DFT results

| Compound | Space group | System | lab value | Theory | Remark | Result |
|---|---|---|---|---|---|---|
| WS2 | - | 2D slab, +1.5% in-plane biaxial strain | - | PET-OMAD-S (machine-learned potential) | - | E_strain 7.413 meV/atom; mean in-plane 2D stress (positive = tensile) 2.675 N/m |
| TiSnSSe3 | - | sheet, +2% uniaxial strain along a shortest lattice vector, other dimensions held | - | DFT (LDA) | doubtful | E_strain 2.936 meV/atom |
| TiZrHf2N4 | P2/m, monoclinic | -2% (001) biaxial strain | - | DFT (PBEsol) | - | V/N 11 A^3/atom |
| Ni2Co2GeSi3 | Pm, monoclinic | -1.5% biaxial (001) strain at constant perpendicular cell length | - | optB86b-vdW | - | DOS within ~0.2 eV of E_F 0.355 states/eV per atom; E_strain 7.520 meV/atom; mean biaxial stress (tension positive) -6.744 GPa |
| Pb2TeSeO6 | Pm, monoclinic | -1% strain applied along the [010] axis | - | DFT (PBEsol) | - | calculated energy gap 2.5 eV |
| cubic ZrO2 | Fm-3m, cubic | - | volume 10.99 Å³/atom (diffraction) | LAK | - | V/N 11 A^3/atom |
| SnSSe | - | 2D slab | - | PET-OMat-S+D3(BJ) (machine-learned potential) | - | mean in-plane stiffness (2D Young's modulus) 60.37 N/m |
| PtAu | P4/mmm | +1% biaxial strain in the (110) plane | - | EAM (force field) | - | lowest optical phonon frequency at Γ (imaginary shown as negative) 92.74 cm-1 |
| Li2TaVO6 | R3 | +3% uniaxial strain along [0001] | - | DFT (PBE) | - | strain averaged over the two transverse directions -0.599 % |
| W3TaS8 | Cm, monoclinic | -1% (100) biaxial strain | - | GFN1-xTB (tight binding) | - | DOS within ~0.4 eV of E_F 0.338 states/eV per atom; E_strain 2.315 meV/atom; mean biaxial stress (tension positive) -2.349 GPa |
| MoWSe2Te2 | P-6m2, hexagonal | -0.75% (0001) biaxial strain | - | DFT (LDA) | - | CBM effective mass 0.68 m_0 |
| HfPtS4 | P2/m | +1.6% uniaxial strain along [001], other dimensions held | - | HSE06@PBE | doubtful: the step to a band edge, which was taken from another method's bands, may not hold here | calculated energy gap 1.3 eV |
| ZnHgSeTe | Pmm2 | +4.5% biaxial strain in the (001) plane, other dimensions held | - | DFT (PBE) | - | mean distance to the closest neighbouring atom 2.706 Å; d_min(Te–first shell) 2.750 Å; longest Te–X distance (X = first-shell neighbor) 2.908 Å |
| rock-salt YN | - | - | density 5.9 g/cm³ (cubic, theoretical density), a = 4.894 Å (B1) | DFT (r2SCAN) | - | density 5.824 g/cm^3; mean distance to the closest neighbouring atom 2.448 Å; lattice parameter along the a axis 4.896 Å; mean bond length between the Y site and its 6 nearest neighbours 2.448 Å |
| MoHfGaAlO8 | Cm, monoclinic | - | - | DFT (PBEsol) | - | calculated minimum direct band gap 1.934 eV |
| Ge5Si3 | P3m1 | -1.2% uniaxial strain along [0001] | - | PET-OMat-S (machine-learned potential) | - | V/N 22 A^3/atom |
| Ti2O3 | R-3c, rhombohedral | - | - | PET-OMAD-S (machine-learned potential) | - | lowest optical phonon frequency at Γ (imaginary shown as negative) 185.9 cm-1 |
| MgZn3S4 | Pmm2 | +1% biaxial strain in the (001) plane | Zn0.75Mg0.25S (alloy, P63mc): band gap 3.95 eV (film, 300 K, optical transmission) | DFT (r2SCAN) | - | calculated energy gap 2.7 eV |
| HfMnO3 | R3c, rhombohedral | +0.75% (0001) biaxial strain | - | PBEsol+U | - | net magnetic moment μ 0.0 μB/atom |
| L10 ZnPd | P4/mmm, tetragonal | -1% strain applied along the [100] axis | - | PW91 | - | lowest optical phonon frequency at Γ (imaginary shown as negative) 149.1 cm-1 |
| PdNi3Ge4 | Pm | - | - | AM05 | doubtful: it includes the strain energy of another functional's geometry | formation enthalpy -0.4 eV/atom |
| NiPt2CoSi4 | Pm, monoclinic | - | - | SevenNet-l3i5 (machine-learned potential) | - | bulk modulus K 173 GPa |
| SbO2 | Fm-3m | - | SbO2 (Pna21): volume 12.83 Å³/atom (diffraction) | MACE-MPA-0 (machine-learned potential) | - | V/N 12 A^3/atom |
| NbTi2Hf2N5 | Cm, monoclinic | +2% strain applied along the [001] axis | - | MACE-MPA-0 (machine-learned potential) | - | V/N 11 A^3/atom |